Simulation summary

compound  symmetry  system  expt.  theory  remark  result
NiPdSi2  Pmc21, orthorhombic  -  -  r²SCAN  -  bulk modulus B0 172 GPa
MgBe2Se3  Cc, monoclinic  -  -  HSE  -  theoretical band gap 3.53 eV
rhombohedral LaFeO3  -  -  LaFeO3 (Pnma): ordered moment = 3.77 μB (powder, for Fe, time-of-flight neutron diffraction), saturation magnetisation = 0.008294 T (weak ferromagnetism of canted antiferromagnet)  r2SCAN+U  -  largest atomic magnetic moment 3.92 Bohr magnetons; saturation magnetic polarisation Js 0.00 T; energetic preference for ferromagnetism over the lowest-lying alternative ordering -252 meV per magnetic atom
LiTaO2  P63/mmc, hexagonal  start: r²SCAN  -  G0W0@r2SCAN  -  direct QP gap minus fundamental QP gap (G_0W_0 from r2SCAN) 0.00 eV
ScNiSi  Pnma, orthorhombic  -  -  the RPA on the bulk modulus (on r2SCAN's orbitals)  -  bulk modulus K calculated within the RPA 135 GPa
TiPd2(110) slab  I4/mmm, tetragonal  -  -  r²SCAN  -  work function 4.43 eV
C18H14O2N4  C2/c, monoclinic  -  -  r2SCAN+D4  -  enthalpy of formation -0.09 eV atom⁻¹
Sr2CuTeO6  I4/m  -  -  r²SCAN  -  bulk modulus B0 133 GPa
Fe2SiO4  Pnma, orthorhombic  u: 5.0, double counting: following, bands: pbesol, kelvin: 600  -  PBEsol+DMFT at 600 K with U = 5 eV  -  minimum of the magnetic-ion character at the VBM and at the CBM (DMFT, 0 if gapless or if the gap is set by a wide band) 96 %
1T-SnSeS  -  -  SnSeS (alloy, P-3m1): band gap = 1.59 eV (nanostructure, diffuse reflectance)  HSE  -  theoretical band gap 1.62 eV
K3Fe2Se4  Pnma, orthorhombic  -  -  HSE  -  theoretical minimum direct energy gap 2.46 eV; theoretical energy gap including spin-orbit interaction 2.41 eV
NbNiRh2  R-3m, rhombohedral  -  -  r²SCAN  the magnetic order is undecided  net spin moment 0.12 μB per atom
CaB2C6  Fmm2, orthorhombic  -  -  G0W0 with the Wannier-Mott model (from r2SCAN)  with the binding by the Wannier-Mott model  theoretical optical energy gap from BSE on top of G0W0 1.02 eV; lowest direct exciton energy (G0W0+BSE) 1.02 eV
Cr4Al  I4/m, tetragonal  -  -  r²SCAN  -  V/N 13.2 A^3/atom
MnPd7(100) slab  Fm-3m, cubic  -  -  r²SCAN  -  surface energy per unit area 1.76 J m⁻²
B19 MgCd(011) slab  -  -  -  r²SCAN  -  surface energy per unit area 0.65 J m⁻²
NiRh2S4  C2/m, monoclinic  -  -  r²SCAN  -  net spin moment 0.00 μB per atom
HfTaN  P4/nmm, tetragonal  -  -  r²SCAN  -  modulus of rigidity (G) 124 GPa; Young's modulus 317 GPa
calcite-type FeBO3  R-3c  -  -  derived from the RPA on the spins' coupling (on r2SCAN+U's orbitals)  -  EFM − E_AFM for the lowest antiparallel configuration (RPA) 90 meV per magnetic atom
Au2Be  I4/mmm, tetragonal  -  -  optB86b-vdW  -  ρ 15.58 g cm⁻³; energy relative to the most stable decomposition products -8 meV per atom; DOS at the Fermi level 0.25 per eV per atom
Ag2MgGeTe4  I-4, tetragonal  -  -  r²SCAN  -  modulus of rigidity (G) 14 GPa; Young's modulus 37 GPa
HgFe2O4  Fd-3m, cubic  -  -  HSE  -  V/N 12.1 A^3/atom
SrZrSi2O7(011) slab  P21/c, monoclinic  -  -  r²SCAN  -  surface energy per unit area 1.15 J m⁻²
MnCo2Ga4(111) slab  P4/mmm, tetragonal  -  -  r²SCAN  -  work function 4.32 eV